First-principles data

formula  space group  case  experiment  method  result
monoclinic C4 Nb1 Ta3  No. 12  +0.5% uniaxial deformation along [001]  -  DFT (r2SCAN)  volume 11.2 Å^3/atom
cubic BaTiO$_3$  No. 221  -  volume = 12.89 Å³/atom (diffraction)  DFT-PBE  volume 13.1 Å^3/atom
tetragonal Pb1 S1 Se1 Sn1  No. 123  -  -  PET-MAD-S 1.6 (machine-learned potential)  volume 27.2 Å^3/atom
Bi1 Ge1 Sb1 Te4  -  atomically thin sheet  -  DFT-PBEsol  formation enthalpy -0.10 eV/atom
monoclinic Ge1 Hf1 Nb3 Si3  No. 6  +1% uniaxial deformation along [010]  -  DFT-PBE  volume 16.3 Å^3/atom
orthorhombic Ge1 O8 Si1 Sn2  No. 47  -  -  MACE-MPA-0 (machine-learned potential)  lowest ω$_{opt}$(Γ) (< 0 if imaginary) 30.22 cm^-1
tetragonal Ca1 Cl1 Mo1 S2  No. 119  +1.5% uniaxial deformation along [100]  -  PET-OMAD-S (machine-learned potential)  volume 23.5 Å^3/atom
orthorhombic Li1 Ni1 Si2  No. 63  -  -  DFT-PBE  lattice parameter a 3.361 angstrom; lattice parameter b 17.79 angstrom; cell parameter along the c axis 3.819 angstrom; calculated density 3.545 g/cm3; average nearest-neighbor distance ⟨d$_{NN}$⟩ 2.417 angstrom
trigonal Mo1 N2 W1  No. 156  -  -  TPSS  DOS near E$_F$ (about ±0.2 eV) 0.675 states/eV per atom
orthorhombic Al2 O6 Te1  No. 65  -  -  MACE-MPA-0+D3(BJ) (machine-learned potential)  modulus of rigidity (Hill average) 113.5 GPa; aggregate Young's modulus Y (VRH) 287.4 GPa; energy relative to the P42/mnm ordering 86.98 meV/atom
orthorhombic Nb1 O5 Ta1  No. 25  -1% (100) biaxial strain  -  DFT-PBE  longest Nb–neighbour distance in the first coordination sphere 2.205 angstrom; ε$_{zz}$ (z normal to the (100) plane) 0.741 %
tetragonal Li2 Nb1 O6 Ta1  No. 83  -  -  DFT-PBE  lattice parameter a 5.420 angstrom; cell parameter along the c axis 3.940 angstrom; calculated density 5.506 g/cm3; average nearest-neighbor distance ⟨d$_{NN}$⟩ 2.065 angstrom